DFT results

MnRuCo₂Pb₂ [P-3m1], -0.75% [1-100] uniaxial strain
functional: PET-OMat-S (machine-learned potential)
energy difference ΔE with respect to the unstrained lattice: 0.340 meV atom⁻¹
uniaxial stress (+ tensile, − compressive): -0.935 GPa

WGeSi [I4mm], (001) in-plane biaxial strain of +1%
functional: DFT-PBE
cell volume per atom: 14.8 Å3/atom

HfTi3O8 [Cm], +6.75% shear strain between [100] and [010]
functional: PET-MAD-S 1.6 (machine-learned potential)
energy difference ΔE with respect to the unstrained lattice: 5.847 meV atom⁻¹
tangential stress: 2.283 GPa

Sn₂SbPCl₂, nanosheet
functional: HSE06@PBE
computed energy gap: 1.48 eV

TiAl3-type VPt₃
functional: DFT-r2SCAN
cell volume per atom: 14.7 Å3/atom
experiment: volume = 14.58 Å³/atom (diffraction)

Ti₄CN₃ [Pm-3m], at 10 GPa
functional: DFT-r2SCAN
DOS near EF (about ±0.2 eV): 0.351 states/eV per atom

AgCuO₂ [C2/m]
functional: DFT-PBE
average electron speed at the Fermi level: 1.939 10⁵ m/s

Li4CaMgSn2 [R-3m]
functional: vdW-DF-cx
DOS near EF (about ±0.2 eV): 0.132 states/eV per atom

ordered Cd₀.₂₅Zn₀.₇₅S₀.₇₅Te₀.₁₂₅Se₀.₁₂₅ [Pm], ε_biax = +3% in the (100) plane, all other strains zero
functional: DFT (LDA)
harmonic mean of the directional hole effective masses: 0.244 m_0

ordered Al₀.₇₅Ga₀.₂₅N [Pm-3m]
functional: MACE-MPA-0 (machine-learned potential)
cell volume per atom: 8.7 Å3/atom

ordered Si₀.₅Sn₀.₅ [P-3m1]
functional: MACE-MPA-0 (machine-learned potential)
cell volume per atom: 27.3 Å3/atom

rock-salt AgBr [Fm-3m]
functional: DFT-PBEsol
electron effective mass m*: 0.18 m_0
experiment: electron mass = 0.215 m_e